* Cd2 O6 Sb1 Y1 (No. 146): DFT-r2SCAN electron effective mass 0.30 m_e
* ordered Ba0.5Ca1.5Zn (No. 99): r²SCAN+SOC calculated band gap 0.00 eV
* magnesium cyanamide (No. 62), pressurized to 1.5 GPa: DFT-r2SCAN a-axis lattice constant 10.74 Å, unit-cell edge length b 3.234 Å, length of lattice vector c 4.762 Å, theoretical density 2.583 g/cm^3, mean distance to the closest neighbouring atom 1.459 Å, shortest bond length from N to its first coordination sphere 1.222 Å
* N2 S1 Sc3 (No. 71): PET-OMAD-S (machine-learned potential) B_0 151 GPa
* Mg1 O2 Sr1 (No. 152): GW (G₀W₀@r²SCAN) calculated band gap 5.26 eV
* SnSe2 (I-42d): DFT-HSE06 calculated band gap 2.21 eV; vs lab value: SnSe2 (P-3m1): band gap = 1.02 eV
* Al2 Hg2 Sr1 (No. 69): DFT-r2SCAN electronic density of states near the Fermi level (within about 0.4 eV) 0.358 states/eV per atom, highest phonon frequency at q = 0 for the cell used in the calculation 239.4 cm-1
* Ca1 Li1 Lu1 S3 (No. 12): DFT-r2SCAN static dielectric constant ε_0 15.8
* Cd1 Hg1 Se1 Te1 (No. 8): DFT-r2SCAN E_form -0.44 eV/atom
* zinc-blende cadmium sulfide, under uniaxial strain of -1.5% in the [111] direction: PET-OMAD-S (machine-learned potential) V/N 24.6 Å^3/atom; vs lab value: unstrained CdS (F-43m): volume = 24.81 Å³/atom (diffraction)
* As4 Pb3 (No. 215): DFT-r2SCAN electronic density of states near the Fermi level (within about 0.2 eV) 0.109 states/eV per atom
* V2PdSi2 (Immm): PET-OMAD-S (machine-learned potential) Hill shear modulus 82.42 GPa, VRH-averaged elastic modulus E 214.6 GPa, ν_H 0.302, speed of sound (longitudinal, polycrystalline) 6.672 km/s, v_t (polycrystal) 3.555 km/s, elastic Debye temperature θ_D 497.0 K
* Pb6 Se1 Te5 (No. 12): DFT-PBEsol (remark: doubtful) electron effective mass 0.12 m_e
* Rb2ScInI2Br4 (P-1): DFT-r2SCAN hole conductivity effective mass (directional harmonic mean) 0.747 m_e, highest phonon frequency at q = 0 for the cell used in the calculation 233.6 cm-1, ΔH_mix relative to Rb2ScInI6 (R-3) and Rb2ScInBr6 (R-3) -6.069 meV per atom
* Ag3 La4 Pd2 Zn3 (No. 42): DFT-HSE06 V/N 23.8 Å^3/atom
* Al5 As1 N4 (No. 119): DFT-PBEsol electronic density of states near the Fermi level (within about 0.2 eV) 0.134 states/eV per atom
* Ge4Si (R3m): optB88-vdW E_form 0.02 eV/atom
* Cd1 Mg1 O3 Zn1 (No. 156), pressurized to 10 GPa: MN15-L calculated band gap 0.95 eV
* Al1 Co7 (No. 225), under uniaxial strain of +1.5% in the [001] direction: DFT-HSE06 electronic density of states near the Fermi level (within about 0.2 eV) 0.349 states/eV per atom, spin polarisation near the Fermi level -31.50 %, maximum site-projected spin moment 1.792 μ_B, strain energy per atom 0.670 meV per atom, σ_uniaxial (tensile > 0) 1.247 GPa
* N2 O1 Sc1 Ta1 (No. 26), using the YTaN2O cell parameters: DFT-r2SCAN static dielectric constant ε_0 34.3
* Ga1 Ni2 Sc2 (No. 71): DFT-r2SCAN electronic density of states near the Fermi level (within about 0.2 eV) 0.590 states/eV per atom
* Sr4CaCdO6 (C2/m): DFT-HSE06 V/N 15.8 Å^3/atom
* Ag2 Ir1 Sc3 (No. 164): DFT-PBEsol electronic density of states near the Fermi level (within about 0.4 eV) 0.720 states/eV per atom, Hill shear modulus 38.29 GPa, VRH-averaged elastic modulus E 103.6 GPa, highest phonon frequency at q = 0 for the cell used in the calculation 236.1 cm-1, ΔH_mix relative to ScIr (Pm-3m) and ScAg (Pm-3m) -7.495 meV per atom, ν_H 0.353
* Al1 Cu1 Pt2 (No. 225): DFT-HSE06 calculated band gap 0.00 eV
* Cs4 Hg1 P2 (No. 166): DFT (LDA) calculated band gap 0.74 eV
* Au1 C2 K1 (No. 131), +1.2% equibiaxial strain in (001): r²SCAN+rVV10 V/N 23.9 Å^3/atom
* Ag1 In1 Si1 Te4 (No. 82): DFT-r2SCAN V/N 32.5 Å^3/atom
* CsHO (Cmc21), +3% biaxial strain in the (001) plane: DFT-r2SCAN a-axis lattice constant 4.463 Å, unit-cell edge length b 11.76 Å, length of lattice vector c 4.372 Å, theoretical density 4.341 g/cm^3, mean distance to the closest neighbouring atom 1.660 Å, shortest bond length from H to its first coordination sphere 0.970 Å
* Ba1 O6 P1 Rh1 (No. 149): DFT-PBEsol elastic modulus C44 38.12 GPa, maximum site-projected spin moment 0.864 μ_B, ν_H 0.327, speed of sound (longitudinal, polycrystalline) 5.957 km/s, v_t (polycrystal) 3.023 km/s, elastic Debye temperature θ_D 426.0 K
* C4 Ca3 Fe4 La1 (No. 107), -1% equibiaxial strain in (100): HISS V/N 16.1 Å^3/atom
* ordered Sr0.8Ba0.2O (No. 139): DFT-PBEsol E_form -2.74 eV/atom
* Ba1 Li2 Te2 (No. 139): DFT-r2SCAN (remark: doubtful) electron effective mass 0.43 m_e